Within HSE, C6H18Cr2N12 in R-3 is found to have a maximum site-projected spin moment of 2.732 μB. In the lab, MnCO3 (calcite, R-3c) shows an ordered moment of 5 μB (for Mn). Within HSE, MnCO₃ in P2/c, No. 13 (spin spiral with a rotation angle of 120°) is found to have a maximum site-projected spin moment of 4.607 μB and a ΔE vs. the calculation with initially parallel spins of -7.799 meV per Mn atom. Within GGA-PBEsol, CsOsF₆ in R-3m, No. 166 (+0.5% uniaxial strain parallel to [1-100]) is found to have a maximum site-projected spin moment of 2.074 μB. Ta2MnSe4 in C2/m (spins 120° spiral) was studied in DFT-LDA, where its maximum site-projected spin moment equals 3.789 μB and its ΔE vs. the calculation with initially parallel spins equals -56.30 meV per Mn atom. Experiment gives unstrained CsVCl3 (CsNiCl3 type, P63/mmc) an ordered moment of 1.97 μB (for V). Within M06-SX, CsVCl₃ in P6₃/mmc, No. 194 (under biaxial strain of +1.5% in the (0001) plane) (remark: doubtful: the run may have ended in a false, metastable or unconverged electronic or spin state) is found to have a maximum site-projected spin moment of 2.283 μB. Within HSE, Fe₇AlN₂ in P4/mmm, No. 123 is found to have a maximum site-projected spin moment of 3.049 μB. Within HSEsol, SrCu₃Ge₄O₁₂ in Im-3, No. 204 (under biaxial strain of +2% in the (001) plane) is found to have a maximum site-projected spin moment of 0.737 μB. Ru₂Ir₉Co in P4/mmm, No. 123 ((001) plane strained biaxially by +2.4%, remaining dimensions unchanged) was studied in GGA-PBEsol (remark: doubtful), where its maximum site-projected spin moment equals 0.890 μB. RbFeO₆I in P312, No. 149 (under an applied pressure of 10 GPa) was studied in BLYP, where its maximum site-projected spin moment equals 1.614 μB. CoPtBr₆ in C2/m, No. 12 (FM) was studied in DFT-LDA, where its maximum site-projected spin moment equals 2.287 μB. Within HSE03, RaCrS₂ in P4/nmm, No. 129 (opposite spins on successive (110) layers) is found to have a maximum site-projected spin moment of 3.463 μB. HfCrRuAl in F-43m, No. 216 ((111) plane strained biaxially by +2.4%, remaining dimensions unchanged) was studied in r²SCAN, where its maximum site-projected spin moment equals 3.288 μB, its elastic strain energy equals 21.82 meV atom⁻¹ and its average in-plane stress (tensile positive) equals 8.870 GPa. Ca₂ScRuO₆ in C2/m, No. 12 (using the Sr₂ScRuO₆ cell parameters) was studied in r²SCAN, where its maximum site-projected spin moment equals 2.079 μB. RbCrTe2O8 in P-3 was studied in HSE, where its maximum site-projected spin moment equals 2.842 μB. SrCuF₄ in I4/mcm, No. 140 was studied in r2SCANh, where its maximum site-projected spin moment equals 0.789 μB. ZrCrSb in Pnma, No. 62 (+1.6% uniaxial strain parallel to [010]) was studied in r²SCAN, where its maximum site-projected spin moment equals 3.450 μB, its elastic strain energy equals 1.790 meV atom⁻¹ and its uniaxial stress (+ tensile, − compressive) equals 1.832 GPa. Within r²SCAN, VHfS4 in I-4 (spins alternating (101) planes) is found to have a maximum site-projected spin moment of 0.972 μB. In the lab, LiCrO2 (R-3m) shows an ordered moment of 2.68 μB (for Cr, neutron diffraction). Within GGA-PBEsol, LiCrO₂ in C2/m, No. 12 is found to have a maximum site-projected spin moment of 2.607 μB. In experiments on unstrained MnTe2 (pyrite, Pa-3), the ordered moment is 5 μB (for Mn). MnTe₂ in Cmce, No. 64 ((001) plane strained biaxially by +1.6%, remaining dimensions unchanged) was studied in HSE, where its maximum site-projected spin moment equals 3.905 μB. H6VO3F3 in R3m (at 6 GPa) was studied in r2SCANh, where its maximum site-projected spin moment equals 1.865 μB. FeW₃ in Fm-3m, No. 225 was studied in HSE03, where its maximum site-projected spin moment equals 3.004 μB. Within GGA-PBEsol, MnGeS3 in Cmcm (remark: doubtful) is found to have a maximum site-projected spin moment of 3.088 μB. Within GGA-PBEsol, SrFeRuO₆ in P-31m, No. 162 (remark: doubtful: two programs disagree under PBEsol) is found to have a maximum site-projected spin moment of 2.095 μB and an energy per atom referenced to the P312 atomic arrangement of 42.36 meV atom⁻¹. Na₂MnSnSe₄ in I-4, No. 82 (-1.2% uniaxial strain parallel to [001]) was studied in HSE, where its maximum site-projected spin moment equals 4.412 μB. PuSn in Fm-3m, No. 225 was studied in GGA-PBEsol (remark: not the ground state), where its maximum site-projected spin moment equals 5.032 μB. Ca2RhZnO6 in C2/m (at 5 GPa) was studied in LAK, where its maximum site-projected spin moment equals 1.454 μB. Within DFT-LDA, Rb₂VF₄ in I4/mmm, No. 139 (two-up, one-down spin sequence) is found to have a maximum site-projected spin moment of 2.596 μB and a relative energy (FM start = 0) of -54.92 meV per V atom. Within PBEsol+U, CaFeSi₂O₆ in C2/c, No. 15 (FM) is found to have a maximum site-projected spin moment of 3.735 μB. V₂Pt₃S₆Se₄ in P3m1, No. 156 was studied in HSE06+D3(BJ), where its maximum site-projected spin moment equals 1.376 μB. Within GGA-PBEsol, Na₂HgMnCl₆ in R3, No. 146 (opposite spins on successive (0001) layers) is found to have a maximum site-projected spin moment of 4.326 μB and an energy difference ΔE with respect to the ferromagnetically initialised state of -23.48 meV per Mn atom. Ba2FeNbO6 in P4/mmm (P4/mmm order with 33% unlike pairs) was studied in HSE, where its maximum site-projected spin moment equals 4.236 μB. Within LDA+U, CoB₂PbO₆ in R-3, No. 148 is found to have a maximum site-projected spin moment of 2.652 μB.